Calculated properties

Crystal & Symmetry & Method & Mean atomic volume [A^3/atom] & observed \\
\hline
MgCr5Te6Se2 & R3m & r2SCAN & 25.8 & - \\
FeLa2O4 & I4/mmm & PBEsol & 13.0 & - \\
Al2Co3Si & P4/mmm & MACE-MPA-0 (machine-learned potential) & 11.2 & - \\
Co8V5 & R-3m & PET-OMat-S (machine-learned potential) & 11.6 & - \\
AlTlPo2 & I4/mcm & HSE06 & 33.7 & - \\
CuAlO2 & Cmcm & PBEsol & 9.9 & CuAlO2 (R-3m): volume = 10.04 Å³/atom (diffraction) \\
SnPdU & P63/mmc & PET-OMat-S (machine-learned potential) & 20.9 & - \\
Al6AsSb5 & C2 & PET-MAD-S 1.6 (machine-learned potential) & 28.4 & - \\